formula & space group & case & experiment & functional & remark & result \\
\hline
Sn$_2$CSi & No. 187 & - & - & DFT-PBEsol & - & formation enthalpy 0.67 eV/atom \\
Nb-Mo-Co compound Nb$_3$Mo$_2$Co & No. 123 & - & - & PET-OMat-S (machine-learned potential) & - & single-crystal elastic constant C44 42.49 GPa; Poisson's ratio (Hill) 0.365; longitudinal sound velocity v$_l$ (polycrystalline) 5.549 km s⁻¹; aggregate shear-wave velocity V$_S$ 2.558 km s⁻¹; elastic Debye temperature θ$_D$ 339.0 K \\
Sr6Sb2AsBr3 & C2/m & - & - & optB88-vdW & - & volume per atom 35.6 Å3/atom \\
strontium chromium niobium oxide Sr$_2$CrNbO$_6$ & No. 12 & at a pressure of 4 GPa & - & DFT (r2SCAN) & not the ground state; without LO-TO splitting & highest optical phonon frequency at Γ 851 cm-1 \\
ZnCdAt4 & P2221 & - & - & DFT-PBEsol & without LO-TO splitting & highest optical phonon frequency at Γ 171 cm-1 \\
chalcopyrite AgAlS2 & I-42d & - & volume = 20.80 Å³/atom (diffraction) & DFT (r2SCAN) & - & volume per atom 21.2 Å3/atom \\
rubidium potassium selenide RbKSe & No. 62 & - & - & MACE-MPA-0 (machine-learned potential) & - & bulk elastic modulus 16 GPa \\
Ca2RuNi2 & Immm & - & - & r2SCAN+rVV10 & - & volume per atom 18.3 Å3/atom \\
Na$_4$Ca$_4$AsP$_3$ & No. 215 & - & - & HLE16 & - & average electron effective mass 1.59 m_e \\
Ba-Pd-Ag-In compound BaPdAgIn & No. 160 & - & - & DFT-PBEsol & - & lowest zone-centre optic mode frequency (negative when imaginary) 56.95 cm-1; phonon contribution to the basal-plane electrical resistivity at 300 K 15.29 μΩ-cm; phonon-limited resistivity along the c axis at 300 K 72.36 μΩ-cm; EPC constant λ 0.427; conduction-electron mean free path at 300 K 7.361 nm \\
CrGeF$_6$ & No. 2 & lattice parameters set to CuGeF$_6$ values & - & hybrid DFT (HSE06) & - & theoretical electronic band gap 3.03 eV \\
magnesium sulfide MgS & No. 136 & at a pressure of 2 GPa & - & DD-r2SCANH & - & theoretical electronic band gap 5.70 eV \\
Zr2CN & P4mm & - & - & DFT (r2SCAN) & - & formation enthalpy -1.55 eV/atom \\
SrCdO2 & P3121 & - & - & MACE-MPA-0 (machine-learned potential) & - & formation enthalpy -1.94 eV/atom \\
Pt-Al-Sn compound PtAlSn & No. 216 & - & - & PET-OMAD-S (machine-learned potential) & - & bulk elastic modulus 118 GPa \\
magnesium zirconium gold germanide Mg$_2$ZrAu$_4$Ge & No. 123 & - & - & hybrid DFT (HSE06) & - & lowest zone-centre optic mode frequency (negative when imaginary) 42.76 cm-1 \\
rubidium thallium indium bromide Rb$_2$TlInBr$_4$ & No. 10 & - & - & DFT-PBEsol & - & shear modulus (VRH average) 6.83 GPa; Hill Young's modulus E$_H$ 18.11 GPa; Poisson's ratio (Hill) 0.326; longitudinal sound velocity v$_l$ (polycrystalline) 2.429 km s⁻¹; aggregate shear-wave velocity V$_S$ 1.235 km s⁻¹ \\
paramontroseite VO$_2$ & No. 62 & -2.4% isotropic strain within the (010) plane & - & DFT (r2SCAN) & - & net magnetic moment μ 0.33 Bohr magnetons per atom \\
InMoO$_4$F & No. 12 & [001] axis strained uniaxially by +1.5% & - & DFT (r2SCAN) & - & static k value 5.9 \\
Ag3ScCl6 & R-3 & - & - & DFT (LDA) & doubtful & hole effective mass (harmonic mean over directions) 0.925 m_e \\
L11 PtPd & - & - & - & DFT (r2SCAN) & - & elastic Debye temperature θ$_D$ 255.2 K \\
YSi$_2$NbO$_8$ & No. 119 & - & - & DFT (r2SCAN) & - & volume per atom 11.1 Å3/atom \\
Zn-Al compound Zn$_2$Al & No. 65 & - & - & hybrid DFT (HSE06) & - & theoretical electronic band gap 0.00 eV \\
RhNiAl2 & Fm-3m & - & - & hybrid DFT (HSE06) & - & theoretical electronic band gap 0.00 eV \\